First-principles data

Compound  Symmetry  Case  measured  Functional  Volume [Å³ per atom]
2H-WS2  P63/mmc  +3% biaxial strain in the (0001) plane  unstrained WS2 (P63/mmc): volume 17.68 Å³/atom (diffraction)  r2SCAN+rVV10  19.0
MnTi2O4  Fd-3m  +2% uniaxial strain along [001]  -  GGA-PBEsol  10.9
MoFeP  Pnma  -  -  GGA-PBEsol  11.8
ordered Ba0.5Ca0.5TiO3  P4mm  -  -  r2SCAN+rVV10  12.2
ordered SnZr0.5Ti0.5O3  Pmm2  -  -  r2SCAN meta-GGA  13.8
PtRuNi2Si4  Pm  -  -  SevenNet-l3i5 (machine-learned potential)  13.5
CuPt-ordered In0.5Ga0.5As  -  -  -  GGA-PBE  27.0
delafossite CuScO2  R-3m  -  volume 12.75 Å³/atom (diffraction)  GGA-PBE  13.1
BaLaAlO4  I4mm  -  -  r2SCAN meta-GGA  13.6
cubic Laves phase ZrZn2  -  at a pressure of 2 GPa  ZrZn2 (Fd-3m) at ambient pressure: volume 16.86 Å³/atom (diffraction)  r2SCAN meta-GGA  16.2
Ni3Al4  C2/m  -  -  PET-OMAD-S (machine-learned potential)  14.1
PbSb2O6-type strontium metaantimonate  -  -  volume 14.35 Å³/atom (294 K, diffraction)  PET-MAD-S 1.6 (machine-learned potential)  14.6
CoNiSi4  Imma  -  -  GFN1-xTB (tight binding)  14.2
ordered HgS0.5Se0.5  P3m1  -  -  DFT-LDA  26.4
ordered Sn0.25Si0.75O2  Cmmm  -  -  GGA-PBEsol  8.9
Ba3HfZr2O9  Cmmm  (001)-plane biaxial strain: +1.5%  -  GGA-PBEsol  14.9
Ta2ZrSi6  C222  -  -  MACE-MPA-0 (machine-learned potential)  15.0
ZnTeO4  F-43m  -  -  MACE-MPA-0+D3(BJ) (machine-learned potential)  27.7
Al3P2As  P-3m1  -  -  GGA-PBEsol  16.7
titanium disulphide  P63/mmc  at a pressure of 4 GPa  TiS2 (C2/m) at ambient pressure: volume 39.12 Å³/atom (diffraction)  GFN1-xTB (tight binding)  16.1
Y2SbBi  R-3m  -  -  GGA-PBEsol  29.5
Na2PdC2  P-3m1  +1% biaxial strain in the (0001) plane  -  GGA-PBEsol  18.3
Ge2Sc2Te5  R3m  -  -  rev-vdW-DF2  28.8
cubic lanthanum aluminum oxide  -  uniaxial strain ε = -2% along [110]  unstrained LaAlO3 (Pm-3m): volume 11.08 Å³/atom (diffraction)  GGA-PBE  11.0